Calculated properties

According to GFN1-xTB (tight binding), Al₄P₃N (P-43m) has a bulk modulus of 73 GPa.

At the PBEsol+D3 level, Li2AgBi (Cmcm) shows a bulk modulus of 39 GPa.

According to DFT (PBE), fcc Al has a bulk modulus of 78 GPa. In the lab, it shows a bulk modulus of 75.5 GPa (293 K, 99.99% purity).

At the WC level, naquite (FeSi) shows a bulk modulus of 224 GPa. As measured, FeSi (P213) has a bulk modulus of 173 GPa (B20, ultrasonic spectroscopy).

According to RPBE, CaF₂ (Fm-3m) has a bulk modulus of 68 GPa. Measurements on it find a bulk modulus of 88 GPa (cubic, polycrystal, 293 K).

At the DFT (PBE) level, In₂GaAs₃ (I-4m2) (lattice fixed to that of In₂GaP₃) shows a bulk modulus of 88 GPa.

According to MACE-MPA-0 (machine-learned potential), WC-type HfS (P-6m2) has a bulk modulus of 164 GPa.

At the DFT (PBEsol) level, cubic SrTiO3 (Pm-3m) shows a bulk modulus of 185 GPa. In experiments on it, the bulk modulus is 172.03 GPa (perovskite, cubic, 298 K, isothermal, from single-crystal elastic constants, ultrasonic pulse).

At the DFT (PBEsol) level, ZrPtGe (F-43m) shows a bulk modulus of 159 GPa.

According to SevenNet-0 (machine-learned potential), Mg₂Ni₂Sn (P4/mbm) has a bulk modulus of 88 GPa.

At the DFT (PBEsol) level, MnFeAuAl (F-43m) shows a bulk modulus of 175 GPa.

At the vdW-DF-C09 level, HfZrW2Mo2 (Imm2) shows a bulk modulus of 223 GPa.

According to MACE-MPA-0 (machine-learned potential), Pt₄IrAl₃ (P3m1) has a bulk modulus of 196 GPa.

According to MACE-MPA-0 (machine-learned potential), AlP (P-6m2) has a bulk modulus of 100 GPa. When AlP (F-43m) is measured, the bulk modulus is 95 GPa.

At the DFT (PBEsol) level, Au (Fm-3m) shows a bulk modulus of 175 GPa. Experiment gives it a bulk modulus of 167 GPa (fcc, 298 K).

At the SevenNet-l3i5 (machine-learned potential) level, Ta₂Nb₂TiN₅ (C2/m) shows a bulk modulus of 272 GPa.

According to DFT (PBE), Sb (Im-3m) has a bulk modulus of 61 GPa. As measured, Sb (R-3m) has a bulk modulus of 39.7 GPa (298 K, high-pressure X-ray diffraction).

According to DFT (r2SCAN), galena (PbS) has a bulk modulus of 58 GPa. Experiment gives it a bulk modulus of 62 GPa (cubic, 293 K, polycrystal average from single-crystal data).

According to DFT (PBE), Cu₂ScGaO₄ (P-3m1) has a bulk modulus of 137 GPa.

At the PET-OMat-S (machine-learned potential) level, GaAlNP (P3m1) shows a bulk modulus of 99 GPa.

At the DFT (PBEsol) level, CsLiTaNbO₆ (R3m) shows a bulk modulus of 112 GPa.

According to DFT (PBE), MgGeN2 (P3m1) has a bulk modulus of 127 GPa.

At the DFT (PBE) level, Sn3SSe2 (Immm) shows a bulk modulus of 50 GPa.

At the SevenNet-l3i5 (machine-learned potential) level, ZnSnO₃ (Cm) shows a bulk modulus of 92 GPa.

According to MACE-MPA-0 (machine-learned potential), PdS (Fm-3m) has a bulk modulus of 113 GPa.

At the rev-vdW-DF2 level, Cd2Bi2Se5 (P-3m1) shows a bulk modulus of 43 GPa.

At the MACE-MPA-0 (machine-learned potential) level, CoNiRh4S8 (F-43m) shows a bulk modulus of 103 GPa.

According to DFT (PBEsol), AgBeAs (P6₃/mmc) (remark: doubtful) has a bulk modulus of 110 GPa.

According to MACE-MPA-0 (machine-learned potential), NbAlMo (P3m1) has a bulk modulus of 190 GPa.

At the GFN1-xTB (tight binding) level, TiSi₃C₄ (P3m1) shows a bulk modulus of 189 GPa.

According to DFT (LDA), 2H-Si has a bulk modulus of 97 GPa. Experimentally, Si (cubic diamond, Fd-3m) has a bulk modulus of 98 GPa (298 K).

According to MACE-MPA-0 (machine-learned potential), Ti2WPdSi4 (Pm) (remark: doubtful: it relaxed to a cell whose proportions differ from the given one's by over 8%) has a bulk modulus of 141 GPa.